First-principles data

1. tetragonal AlBeInTe₄ in I-4: HSE calculated Eg^dir 2.25 eV, density 5.14 g cm⁻³, energy relative to competing phases 7 meV atom⁻¹
2. wurtzite-stannite Cu₂MgS₄Si: HSE calculated Eg^dir 3.11 eV [measured: band gap = 3.2 eV (powder, UV/Vis/NIR diffuse reflectance)]
3. monoclinic AlMgN₃Si in P2₁: HSE calculated Eg^dir 5.80 eV
4. triclinic Co₂O₆SrTh in P1: r²SCANh calculated Eg^dir 1.75 eV, density 7.85 g cm⁻³